Compound, Symmetry, System, lab value, Functional, Remark, Result
Sn2HgBi2, P-1, "(100) surface, 8.8 Å film", -, SCAN+rVV10, -, electron work function 4.52 eV
BaTiAs2O8, P-3, "Cl substitutional on O (4-fold site), 1 in 24", -, LC-ωPBE, doubtful, computed widest gap in the density of states around E_F 6.675 eV
8H-silicon carbide, -, "Mn substitutional on Si (site 2 of 4), 3.12% Mn", "undoped SiC (8H, P63mc): band gap = 2.86 eV (indirect, exciton gap)", HSE06, -, computed widest gap in the density of states around E_F 0.393 eV; computed energy gap between occupied and unoccupied states 0.000 eV; total magnetization of the cell 3 Bohr magnetons; maximum site-projected spin moment 3.438 Bohr magnetons
NbV5C4, P4/m, -, -, HSE06, -, computed bandgap energy 0.00 eV
Pd13Cu3, Amm2, "neutral Cu vacancy (next to 1 Cu and 11 Pd), 32-atom cell", -, PBEsol, -, average DOS within approximately ±0.4 eV of the Fermi level 1.462 states/eV per atom
two-layer pseudowollastonite (CaSiO3), C2/c, "Sc substituting for Ca (site 1 of 2), 1 in 6", -, r²SCAN+D3(BJ), -, total magnetization of the cell 1 Bohr magnetons; maximum site-projected spin moment 0.574 Bohr magnetons
Cd2P3I, C2/c, "(010) surface, 13.9 Å film", bulk Cd2P3I (Cc): band gap = 1.83 eV, BEEF-vdW, -, computed lowest direct bandgap 0.241 eV
IrAl3, P42/mnm, "(100) surface, 13.1 Å film", -, r2SCAN, -, electron work function 4.42 eV
HfNbTe4, P-3m1, "neutral Hf on the Nb site, 24-atom cell", -, vdW-DF3-opt2, -, average DOS within approximately ±0.4 eV of the Fermi level 0.480 states/eV per atom
Si5CGe4, I-4, -, -, HSE06, -, computed widest gap in the density of states around E_F 1.165 eV; computed energy gap between occupied and unoccupied states 1.165 eV
Cs2In2As2O, C2/m, "(010) facet, 8.7 Å film", -, HSEsol, -, computed lowest direct bandgap 1.495 eV
KTO, C2/m, "neutral Li at an interstitial site, 30-atom cell", -, HSE06, -, largest host-atom relaxation distance 0.298 Å
ordered InAs0.4Sb0.6, R-3m, "(11-20) facet, 8.2 Å film", -, PBEsol, -, E_surf 0.48 J/m²
Rh4Al, I4/m, -, -, r2SCAN, -, lattice parameter along the a axis 5.980 Å; c lattice constant 3.827 Å
CsBeF3, P2_12_12_1, "(001) facet, 19.4 Å film", -, HSE06, -, computed lowest direct bandgap 8.325 eV
Rh3CuZn2, Cmmm, "(010) facet, 12.6 Å film", -, HISS, -, computed bandgap energy 0.00 eV
Y3NiGa3Sn2, P-62m, "(10-10) facet, 12.4 Å film", -, SevenNet-0 (machine-learned potential), -, E_surf 0.81 J/m²
LiCrBr4, P2/m, "2D sheet, 1 layer", -, vdW-DF-C09, -, conduction band minimum below the vacuum level 5.25 eV
Ti4AuIn3, P4/mmm, -, -, HISS, -, average DOS within approximately ±0.2 eV of the Fermi level 0.574 states/eV per atom
Cd2AlGaBi2Te2, Pm, -, -, PBEsol, -, computed bandgap energy 0.00 eV
BaCu, R-3m, "neutral O interstitial, 28-atom cell", -, WC, "doubtful: the average over energy may be far from the value at the Fermi level itself, and can even change the other way", average DOS within approximately ±0.4 eV of the Fermi level 0.625 states/eV per atom
PdNi5, P-62m, -, -, PBEsol, -, average DOS within approximately ±0.4 eV of the Fermi level 1.600 states/eV per atom; spin polarization near E_F -71.77 %; maximum site-projected spin moment 0.732 Bohr magnetons
KTlSe2, I4/mcm, "(101) facet, 13.2 Å film", -, r2SCAN, -, conduction band minimum below the vacuum level 3.65 eV
Ti5Mo, P-1, "(001) facet, 13.2 Å film", -, HSE06, -, electron work function 4.25 eV